Computed values

In experiments on ZnGeAs2 (I-42d), the volume is 22.40 Å³/atom (diffraction). We ran HSE06 on chalcopyrite ZnGeAs2 and found that its average volume per atom is 23 Å3/atom. When monoclinic Zn2AlGaP2O2 in #7 is calculated with MACE-MPA-0 (machine-learned potential), the polycrystalline shear wave velocity is 2.921 km/s and the θD^el is 388.6 K. When monoclinic AcLu3O6 in #8 is calculated with PBEsol, the average volume per atom is 14 Å3/atom. When rhombohedral Pb2SnBr6 in #166 is calculated with rev-vdW-DF2, the calculated direct gap Eg,dir is 2.182 eV. We ran HSE06 on tetragonal KCuO in #139 (+3% (001) biaxial strain) (remark: without LO-TO splitting) and found that its ω_max(Γ) is 577 1/cm. We ran LC-ωPBE on Li2MgHgAs2 in P-4m2 and found that its calculated Eg is 5.0 eV. When cubic NbRuMo2 in #216 is calculated with mBEEF, the mean density of states in a window of roughly ±0.2 eV centred on EF is 0.891 states/eV per atom. When trigonal HfPtS4 in #164 (-1% (0001) biaxial strain) is calculated with optB88-vdW, the lowest zone-center optical phonon frequency (negative if imaginary) is 20.18 1/cm. We ran PBEsol on Sn6Si3Ge in R3m (-1% uniaxial strain along [11-20]) and found that its strain energy is 0.764 meV/atom and its uniaxial normal stress (compression negative) is -0.795 GPa. We ran PET-OMat-S (machine-learned potential) on ZrNbV4 in F-43m and found that its speed of sound (longitudinal, polycrystalline) is 4.809 km/s, its polycrystalline shear wave velocity is 1.300 km/s and its θD^el is 175.8 K. We ran PBEsol on ZnCdSe2 in P-4m2 (remark: without LO-TO splitting) and found that its ω_max(Γ) is 218 1/cm. We ran rVV10 on rhombohedral Sn2GeSiO6 in #146 and found that its lowest zone-center optical phonon frequency (negative if imaginary) is 113.2 1/cm. When tetragonal Mo3IrPt2 in #123 is calculated with HSE06 (remark: doubtful: it includes the strain energy of another functional's geometry), the formation energy per atom is -0.3 eV per atom. In the lab, unstrained VB (Cmcm) shows a volume of 9.43 Å³/atom (diffraction). We ran LAK on CrB-type VB in #63 (-0.8% [010] uniaxial strain) and found that its average volume per atom is 9 Å3/atom. We ran r2SCAN on Cu2Ti in Cmcm and found that its mean density of states in a window of roughly ±0.2 eV centred on EF is 0.512 states/eV per atom. When monoclinic B2Cl3I3 in #6 (at p = 3 GPa) is calculated with r2SCAN+D3(BJ), the average volume per atom is 27 Å3/atom.